First-principles data

- AuO₄P (C2/c, no. 15): r2SCAN+D3(BJ) calculated E_gap 2.23 eV
- Sn₂TaTi₃ (P3̄m1, no. 164): vdW-DF-C09 calculated E_gap 0.00 eV
- BaLa2Pt (R-3m), (11-20) surface, 8.4 Å film: optB88-vdW calculated E_gap 0.00 eV
- Mg₃Pd, thin (112̄0)-oriented layer, about 12 Å thick: HISS calculated E_gap 0.00 eV
- Mg2ZnO3 (Cmmm), (010) surface, 19.1 Å film: LDA calculated E_gap 1.62 eV
- BiSn₄Te₅(110) (I4/m, no. 87), 14.1 Å film: HSE06 calculated E_gap 0.00 eV
- Cd2SPo (I-42d), (110) surface, 6.7 Å film: optB88-vdW calculated E_gap 1.30 eV
- Ag₂Au₂BaSe₈Sn₂Sr (P2, no. 3): r²SCAN calculated E_gap 0.58 eV
- ordered W₀.₇₅Mo₀.₂₅C(112̄0) (P6̄m2, no. 187), 4.3 Å film: HSE06 calculated E_gap 0.00 eV
- Co₂MgZr(110) (Fm3̄m, no. 225), 4.3 Å film: PBEsol+DMFT calculated E_gap 0.00 eV
- N₄YZr₄(001) (I4/m, no. 87), 9.1 Å film: WC calculated E_gap 0.00 eV
- As₃Ba (P2₁/c, no. 14): PBEsol calculated E_gap 0.87 eV
- IrAlO4 (Cmmm), (100) surface, 12.4 Å film: r²SCAN calculated E_gap 0.00 eV
- Mo₂ReSSe₅ (Cm, no. 8), 2D form, 1 layer: HISS calculated E_gap 0.00 eV
- In₃RhSn₂Sr₃(101̄0) (P6̄2m, no. 189), 20.0 Å film: HSE06 calculated E_gap 0.00 eV
- CuSnO2 (P4mm): r2SCAN+D3(BJ) calculated E_gap 0.00 eV
- NiFe (I41/amd): PBEsol+DMFT calculated E_gap 0.00 eV
- Sc5PdNi4 (P4/mmm), (110) surface, 8.9 Å film: HSE06 calculated E_gap 0.00 eV
- BCaIr (C2/m, no. 12): HSE06 calculated E_gap 0.00 eV
- 1T-HfTe₂: r2SCAN+D3(BJ)-ATM calculated E_gap 0.00 eV
- Ag₂BiIn₃(110) (Fmm2, no. 42), 9.9 Å film: r2SCAN+SOC calculated E_gap 0.00 eV
- O₂Zr(010) (C2/m, no. 12), 10.4 Å film: HISS+SOC calculated E_gap 5.65 eV [measured: bulk O2Zr (phase not stated): band gap 5.8 eV]
- Cd2Zn4S3Se3 (Cm): SOGGA11-X calculated E_gap 4.00 eV
- LaNi4Zn2 (I4/mmm), (100) surface, 9.3 Å film: HSE06 calculated E_gap 0.00 eV
- Co₅Hf₄Y(110) (P4/mmm, no. 123), 8.9 Å film: HSE06 calculated E_gap 0.00 eV
- Cu₅Pd₄(010) (Immm, no. 71), 8.0 Å film: HISS calculated E_gap 0.00 eV
- Mo3Al2C (P4132), (001) surface, 5.1 Å film: HSE06 calculated E_gap 0.00 eV [measured: bulk Mo3Al2C (P4132): band gap 0 eV (a metal, no gap)]
- CdMgSSe (P3m1, no. 156): r²SCAN calculated E_gap 2.25 eV
- AgCu2Sn4, (10-11) film, about 7 Å thick (on the ordered crystal's own axes), with Al for the outermost Sn: HSE06 calculated E_gap 0.00 eV
- A15 SnV₃: PBEsol+SOC calculated E_gap 0.00 eV [measured: band gap 0 eV (a metal, no gap)]
- Ag₃AuLa₃(100) (Imm2, no. 44), 9.3 Å film: HSE03 calculated E_gap 0.00 eV
- Ta4Au (Fmmm), (001) surface, 11.3 Å film: r²SCAN calculated E_gap 0.00 eV